Simulation summary

PET-OMAD-S (machine-learned potential) predicts that ordered Hg0.5Zn0.5S0.5Se0.5 (R3m) has a lowest zone-center optical phonon frequency (negative if imaginary) of 35.59 cm^-1. DFT (PBE) gives Zn2Ca (P6/mmm) ((0001) plane strained biaxially by -2%) a calculated energy band gap of 0.00 eV. DFT-LDA gives tungsten phosphide (WP) (I4_1md) (in the unit cell of TaP) a density of states N(E) averaged over approximately EF ± 0.2 eV of 0.586 states/eV per atom and a Fermi velocity averaged over the Fermi surface of 4.421 10⁵ m/s. DFT (PBE) gives ordered LiGa0.5Al0.5Ge (R3m) ([11-20]–[0001] shear strain: +5.4%) a nearest-neighbor distance averaged over all atoms of 2.590 Å, a minimum first-shell coordination distance d_min of Al of 2.581 Å and a longest center-to-vertex distance in the Al coordination polyhedron of 2.642 Å. r2SCAN meta-GGA gives Cs4Ge3S3 (Fmm2) (under 1 GPa pressure) a density of states N(E) averaged over approximately EF ± 0.2 eV of 0.262 states/eV per atom. rev-vdW-DF2 predicts that hexagonal diamond silicon (P6_3/mmc) has a V/N of 20.3 Å³ per atom. In the lab, Si (Fd-3m) shows a volume of 20.02 Å³/atom (298 K, diffraction). DFT-LDA gives bcc iron (Im-3m) a density of states N(E) averaged over approximately EF ± 0.2 eV of 0.955 states/eV per atom, a Fermi velocity averaged over the Fermi surface of 4.288 10⁵ m/s, a spin polarization P close to the Fermi level of 39.51 %, a G_VRH of 117.2 GPa, a modulus of elasticity (Hill average) of 305.6 GPa and a C11 of 365.6 GPa. In experiments on it, the shear modulus is 81.6 GPa (293 K, soft), the Young's modulus is 206 GPa (293 K) and the C11 is 231.4 GPa (α, single crystal). r2SCAN meta-GGA gives Pb3Ge5 (Pmm2) (in the unit cell of Sn3Ge5) a density of states N(E) averaged over approximately EF ± 0.2 eV of 0.121 states/eV per atom. DFT (PBEsol) gives ordered Hf0.5Zr0.25Ti0.25O2 (Pm) (uniaxially strained by -0.8% along [010]) a V/N of 11.0 Å³ per atom. DFT (PBE) predicts that Sn2Fe5MnGe2 (Cm) (uniaxially strained by +1% along [100]) has a density of states N(E) averaged over approximately EF ± 0.2 eV of 0.523 states/eV per atom, a spin polarization P close to the Fermi level of -4.08 %, a highest spin moment of any atom of 2.167 μB, an E_strain of 0.978 meV per atom and a uniaxial stress (tension positive) of 1.967 GPa. HSE06@PBE gives indium disilicate (In2Si2O7) (C2/m) ((001) plane strained biaxially by -1%) a calculated energy band gap of 4.77 eV. PET-OMat-S (machine-learned potential) predicts that Ir2CoSi6 (I4/mmm) (remark: without LO-TO splitting) has a maximum zone-center phonon frequency (no LO-TO splitting) of 361 cm^-1. PBE0@PBE predicts that Ag6MgCl8 (Fm-3m) ((110) plane strained biaxially by -1.6%) has a calculated minimum direct energy gap of 3.327 eV. r2SCAN meta-GGA predicts that Y4MgZnS8 (F-43m) (-0.75% uniaxial strain along [111]) has an E_strain of 0.401 meV per atom and a uniaxial stress (tension positive) of -0.662 GPa. MACE-MPA-0 (machine-learned potential) predicts that Gd2AsO2 (I4/mmm) has a V/N of 18.9 Å³ per atom. DFT (PBE) predicts that ordered In0.8Al0.2P (R3m) ((0001) plane strained biaxially by -3%) has a strain along the (0001) plane normal of 1.712 %. HSE06 hybrid DFT gives ordered Cd0.5Hg0.5Se (P3m1) a calculated minimum direct energy gap of 0.203 eV. r²SCAN+D3(BJ) predicts that ReNb3S4Se4 (P3m1) ((0001) plane strained biaxially by +2%, remaining dimensions unchanged) has a density of states N(E) averaged over approximately EF ± 0.4 eV of 0.637 states/eV per atom, an E_strain of 11.36 meV per atom and a mean in-plane normal stress in the tension-positive convention of 4.424 GPa. DFT (PBEsol) gives AlCuCaSb2 (P3m1) ((0001) plane strained biaxially by +1.5%) a lattice parameter a of 4.454 Å, a c lattice constant of 7.469 Å, a ρ of 4.841 g/cc, a nearest-neighbor distance averaged over all atoms of 2.714 Å, a minimum first-shell coordination distance d_min of Sb of 2.589 Å and a longest center-to-vertex distance in the Sb coordination polyhedron of 2.762 Å. MACE-MPA-0 (machine-learned potential) predicts that PtLiSi (F-43m) has a lowest zone-center optical phonon frequency (negative if imaginary) of 239.2 cm^-1. DFT (PBE) predicts that VTaO4 (Cmmm) has a density of states N(E) averaged over approximately EF ± 0.2 eV of 0.517 states/eV per atom, a spin polarization P close to the Fermi level of 94.60 % and a highest spin moment of any atom of 1.755 μB. DFT (PBEsol) predicts that Cr3B4 (Immm) ((100) plane strained biaxially by +3%) has a V/N of 8.1 Å³ per atom. In the lab, unstrained Cr3B4 (Immm) shows a volume of 8.20 Å³/atom (diffraction). DFT (PBE) gives Ta5Nb (Cmmm) (in the unit cell of NbMo5) a density of states N(E) averaged over approximately EF ± 0.2 eV of 1.121 states/eV per atom. GW (G₀W₀@PBE) gives 1T-tin(IV) sulfide ((0001) plane strained biaxially by -0.8%) a calculated minimum direct energy gap of 2.678 eV. In the lab, unstrained SnS2 (CdI2 type (C6), P-3m1) shows a smallest direct gap of 2.88 eV (direct transition, optical absorption).